Computed values

With DFT (PBE), we obtain for CaSrTi2O6 in P4mm a mass per unit volume of 4.354 g/cm³, an average nearest-neighbor distance of 2.031 Å, a cell parameter a of 3.893 Å and an average distance from the Ca site to its 12 nearest neighbors of 2.775 Å.

Calculations on NbMnAs5 in Pnma with DFT (PBE) yield a formation energy from the elements of -0.2 eV per atom.

Calculations on InAgO in C2/m with DFT (PBE) yield an average distance from the Ag site to its 2 nearest neighbors of 2.143 Å.

With DFT (PBEsol), we obtain for Li2MnSiO4 in Fmm2 (biaxial ε∥ = -0.5%, (100) plane) a first-shell O bond distance (max.) of 1.651 Å and a strain perpendicular to the (100) plane of 0.369 %.

With SevenNet-0 (machine-learned potential), we obtain for Mn3ZnF8 in P-42m (+2.4% [001] uniaxial strain) an energy difference ΔE with respect to the unstrained lattice of 1.784 meV atom⁻¹ and an axial stress under uniaxial loading (tensile positive) of 1.734 GPa.

With PBE+U, we obtain for GdCoGaAl3 in Pmma a cell parameter a of 7.611 Å, a unit-cell edge length b of 4.004 Å and a c lattice constant of 6.781 Å.

With SevenNet-l3i5 (machine-learned potential), we obtain for Ga3P2N in Cc (-2.4% [010] uniaxial strain) an atomic volume of 17 Å³ per atom.

With DFT (PBEsol), we obtain for Cd2ZnS2Se in Imm2 (-2.4% [010] uniaxial strain) (remark: doubtful) a static relative permittivity of 10.

Calculations on K2NaCl3 in P-3m1 (biaxial ε∥ = +0.75%, (0001) plane) with DFT (PBEsol) yield an atomic volume of 28 Å³ per atom.

With DFT (PBE), we obtain for InScN2 in Pna2_1 (+2.4% [100] uniaxial strain) a theoretical energy gap of 2.0 eV.

With GW (G₀W₀@PBE), we obtain for PbBr2 in Cmce (-0.5% biaxial strain in the (001) plane) a theoretical min. direct gap of 3.750 eV. In the lab, unstrained PbBr2 (Pnma) shows a band gap of 4.1 eV (8 K, two-photon excitation spectroscopy).

Calculations on Li2AuP in P63/mmc (+1.2% biaxial strain in the (0001) plane) with DFT (PBEsol) yield an atomic volume of 15 Å³ per atom.

Calculations on Ga4SeS3 in Pm with DFT (PBEsol) yield a bulk modulus B of 22 GPa.

With DFT (PBEsol), we obtain for Cs2TiF6 in P-3m1 (+1.2% [1-100] uniaxial strain) an energy difference ΔE with respect to the unstrained lattice of 0.381 meV atom⁻¹ and an axial stress under uniaxial loading (tensile positive) of 0.396 GPa.

Calculations on SnSi5C6 in P3m1 with HSE06@PBE yield a theoretical energy gap of 1.7 eV.

With PET-OMat-S (machine-learned potential), we obtain for HfZr2MoO8 in Pmm2 a bulk modulus B of 172 GPa.

With DFT (PBEsol), we obtain for FePt2Ni in Cmmm an atomic volume of 13 Å³ per atom.

With DFT (PBEsol), we obtain for ScLuO3 in P3m1 (+2.4% (0001) biaxial strain, out-of-plane dimension fixed) (remark: doubtful) an energy difference ΔE with respect to the unstrained lattice of 17.06 meV atom⁻¹.

Calculations on Ta2NbWAl12 in Pmmm with DFT (PBEsol) yield a bulk modulus B of 141 GPa.

Calculations on Ga5AlP5Sb in P3m1 with r2SCAN meta-GGA yield a formation energy from the elements of -0.5 eV per atom.

With GW (G₀W₀@PBE), we obtain for La2GaAlO6 in R-3 a theoretical energy gap of 6.5 eV.

Calculations on TaMnAl10 in P312 with PET-OMat-S (machine-learned potential) yield a formation energy from the elements of -0.1 eV per atom.

Calculations on B2 TaW with RPBE yield a near-Fermi-level density of states (DOS, window half-width ≈ 0.2 eV) of 0.738 states/eV per atom and a mean Fermi speed of 6.698 10⁵ m/s.

Calculations on a sheet of PbO (uniaxial strain of +2% parallel to the shortest primitive vector) with DFT (PBEsol) yield a theoretical energy gap of 2.7 eV.

Calculations on Sr2InVO6 in Fm-3m with DFT (PBEsol) yield a conduction-band effective mass of 2.11 m₀.

With DFT (PBE), we obtain for Tl2As2SnS6 in P-3 (+1% [0001] uniaxial strain) an atomic volume of 27 Å³ per atom. Measurements on unstrained Tl2As2SnS6 (P-3) find a volume of 25.17 Å³/atom (diffraction).

Calculations on Au4Co5Sn3 in P3m1 with DFT (PBEsol) yield a formation energy from the elements of 0.2 eV per atom.

Calculations on Sr3GeSe4 in Pm-3m with DFT (PBE) (remark: doubtful: it includes the strain energy of another functional's geometry) yield a formation energy from the elements of -1.5 eV per atom.

With PET-OMat-S (machine-learned potential), we obtain for TaWCN in Pmm2 (+3% [001] uniaxial strain) an energy difference ΔE with respect to the unstrained lattice of 16.73 meV atom⁻¹ and an axial stress under uniaxial loading (tensile positive) of 16.22 GPa.

With r2SCAN meta-GGA, we obtain for HfZr2GeO8 in Cm an average distance from the Ge site to its 6 nearest neighbors of 1.938 Å.

Calculations on BaFe4B in Pnma with DFT (PBE) yield an atomic volume of 15 Å³ per atom.

With SevenNet-0 (machine-learned potential), we obtain for PtNiSi2 in Pmn2_1 (-0.5% [010] uniaxial strain) an energy difference ΔE with respect to the unstrained lattice of 0.111 meV atom⁻¹ and an axial stress under uniaxial loading (tensile positive) of -0.507 GPa.